First-principles data

We ran DFT-PBEsol on Nb3Ti5 (space group No. 123) (remark: without LO-TO splitting) and found that its ω_max(Γ) is 232 cm^-1.
When AlGa3InN5 (space group No. 160) is calculated with DFT-PBEsol (remark: without LO-TO splitting), the ω_max(Γ) is 764 cm^-1.
When LaPt2Ge2 (space group I4/mmm) is calculated with HSE12 (remark: without LO-TO splitting), the ω_max(Γ) is 227 cm^-1.
We ran DFT-PBEsol on Zn3BeSeTe3 (space group No. 25) (remark: without LO-TO splitting) and found that its ω_max(Γ) is 458 cm^-1.
We ran SevenNet-0 (machine-learned potential) on Zr2Mo2CN (space group P2/m) (remark: without LO-TO splitting) and found that its ω_max(Γ) is 638 cm^-1.
We ran DFT-PBEsol on Ru7Ti (space group No. 187) (remark: without LO-TO splitting) and found that its ω_max(Γ) is 268 cm^-1.
We ran r2SCAN+D3(BJ) on ilmenite-type MgGeO3 (-3% uniaxial strain along [0001], other dimensions held) (remark: without LO-TO splitting) and found that its ω_max(Γ) is 751 cm^-1. When unstrained MgGeO3 (R-3) is measured, the highest zone-centre phonon is 719 cm⁻¹ (powder, 293 K, Raman spectroscopy).
We ran DFT-PBEsol on Rh9CrTa2 (space group No. 164) (remark: without LO-TO splitting) and found that its ω_max(Γ) is 263 cm^-1.
When BePb2SSe2 (space group No. 44) is calculated with DFT-PBEsol (remark: without LO-TO splitting), the ω_max(Γ) is 303 cm^-1.
When Sn4Se2STe (space group Cmmm) (on the lattice of Pb4Se2STe) is calculated with SevenNet-l3i5 (machine-learned potential) (remark: without LO-TO splitting), the ω_max(Γ) is 140 cm^-1.
When SiBr4 (space group I-42m) is calculated with DFT (LDA) (remark: without LO-TO splitting), the ω_max(Γ) is 468 cm^-1.
We ran DFT-PBEsol on IrPt5Si3 (space group No. 38) (remark: without LO-TO splitting) and found that its ω_max(Γ) is 413 cm^-1.
When Cu2GaAlS4 (space group I-42m) is calculated with PET-OMAD-S (machine-learned potential) (remark: without LO-TO splitting), the ω_max(Γ) is 440 cm^-1.
We ran DFT-PBEsol on ordered K0.4Na0.6H (space group No. 12) (remark: without LO-TO splitting) and found that its ω_max(Γ) is 911 cm^-1.
When AlCa2Sr (space group No. 99) is calculated with DFT-HSE06 (remark: without LO-TO splitting), the ω_max(Γ) is 204 cm^-1.
When AgRhS2 (space group P-3m1) (on the lattice of NaRhS2) is calculated with DFT-PBEsol (remark: without LO-TO splitting), the ω_max(Γ) is 293 cm^-1.
When SnCu4 (space group No. 87) (+0.8% biaxial strain in the (001) plane) is calculated with PET-MAD-S 1.6 (machine-learned potential) (remark: without LO-TO splitting), the ω_max(Γ) is 188 cm^-1.
We ran DFT-PBEsol on chalcopyrite CuBSe2 (space group I-42d) (+1% biaxial strain in the (001) plane) (remark: without LO-TO splitting) and found that its ω_max(Γ) is 579 cm^-1.
We ran MACE-MPA-0 (machine-learned potential) on AgAuYCa (space group No. 216) (remark: without LO-TO splitting) and found that its ω_max(Γ) is 165 cm^-1.
When AuKCsAs (space group No. 40) (on the lattice of RbKAuAs) is calculated with DFT-PBEsol (remark: without LO-TO splitting), the ω_max(Γ) is 219 cm^-1.
When AlB4P3As2 (space group No. 160) is calculated with DFT-r2SCAN (remark: without LO-TO splitting), the ω_max(Γ) is 769 cm^-1.
When Sc2RhNi (space group P4/mmm) is calculated with DFT-PBEsol (remark: without LO-TO splitting), the ω_max(Γ) is 309 cm^-1.
When MgZr2ScN (space group No. 123) (on the lattice of ScZr2ZnN) is calculated with DFT-r2SCAN (remark: without LO-TO splitting), the ω_max(Γ) is 590 cm^-1.
When InAuBa2O4 (space group No. 123) is calculated with MACE-MPA-0 (machine-learned potential) (remark: without LO-TO splitting), the ω_max(Γ) is 619 cm^-1.